Simulation summary

tungsten dichloride dioxide (WO2Cl2) [#9], freestanding sheet, 3 layers thick by DFT (LDA) -> calculated minimum direct band gap 2.042 eV [measured: bulk WO2Cl2 (Cc): band gap = 2.8 eV (UV-vis diffuse reflectance)]
ordered Hg0.5Zn0.5S0.75Te0.25 [#156], (11-20) surface plane, film 10.1 angstroms in thickness by HISS -> calculated minimum direct band gap 1.721 eV
SnBr2 [P-3m1], sheet, 4 layers by rev-vdW-DF2 -> calculated minimum direct band gap 2.066 eV [measured: bulk SnBr2 (Pnma): band gap = 3.4 eV]
SiBiTe3 [#148], freestanding sheet, 1L by MS1 -> calculated minimum direct band gap 1.937 eV [measured: bulk SiBiTe3 (R-3): band gap = 0.25 eV (infrared absorption edge)]
Sc4STe5 [C2/m], (010) surface, 7.8 Å film by DFT-r2SCAN -> calculated minimum direct band gap 0.438 eV
ordered Sc0.4In0.4Ga0.2N [#71] by sX-LDA -> calculated minimum direct band gap 1.795 eV
SnPt2O6 [#12], freestanding sheet, 1L by HISS+SOC -> calculated minimum direct band gap 4.727 eV, hole eff. mass (directional harmonic avg.) 2.235 m0
rutile germanium dioxide, (100) surface plane, film 8.9 angstroms in thickness by HSE06@PBE -> calculated minimum direct band gap 4.037 eV [measured: bulk GeO2 (rutile, P42/mnm): optical gap = 5.35 eV (direct-allowed transition)]
Ca2NbN3 [#15], (001) surface plane, film 10.5 angstroms in thickness by DFT-HSE06 -> calculated minimum direct band gap 2.620 eV
SnZnO2 [#6], (010) surface plane, film 5.1 angstroms in thickness by HSE03 -> calculated minimum direct band gap 2.293 eV
ordered Cs0.2K0.8H [#12], (100) surface plane, film 11.7 angstroms in thickness by HSEsol -> calculated minimum direct band gap 3.555 eV
ordered Cd0.6Zn0.4S0.6Se0.4 [#44], (100) surface plane, film 6.0 angstroms in thickness by DFT-PBEsol -> calculated minimum direct band gap 1.487 eV
BiSO3F [#11], (110) surface plane, film 7.6 angstroms in thickness by DFT-r2SCAN -> calculated minimum direct band gap 3.753 eV
Ba2HfSe4 [#139], (100) surface plane, film 12.8 angstroms in thickness by DFT-HSE06 -> calculated minimum direct band gap 1.656 eV
Bi2Sb4Se4Te5 [#8] by HSE06+D3(BJ) -> calculated minimum direct band gap 0.347 eV
lithium azide (LiN3) [C2/m] by DFT-HSE06 -> calculated minimum direct band gap 5.604 eV
MgAl2Se4 [#166], freestanding sheet, 1L by HSE03+SOC -> calculated minimum direct band gap 1.972 eV, hole eff. mass (directional harmonic avg.) 0.487 m0
ordered In0.75Ga0.25P0.25As0.75 [#8], (010) surface plane, film 4.2 angstroms in thickness by HSEsol -> calculated minimum direct band gap 2.414 eV
HgZn2S3, (11-20) surface slab, ~8 Å thick, indexed on the ordered crystal's axes, outermost S replaced by Se by DFT (LDA) -> calculated minimum direct band gap 1.836 eV
Li2O [Pnma], (010) surface, 4.6 Å film by DFT-HSE06 -> calculated minimum direct band gap 3.700 eV
Cd4HgS3Se2 [Imm2], (100) surface, 8.4 Å film by DFT-HSE06 -> calculated minimum direct band gap 2.228 eV
InGa2As2Sb [#44] by HSE03 -> calculated minimum direct band gap 0.191 eV
double perovskite calcium magnesium tungstate, (010) surface plane, film 8.3 angstroms in thickness by HISS+SOC -> calculated minimum direct band gap 4.122 eV
CsCdTlCl6 [#149], (11-20) surface plane, film 6.8 angstroms in thickness by DFT-HSE06 -> calculated minimum direct band gap 3.587 eV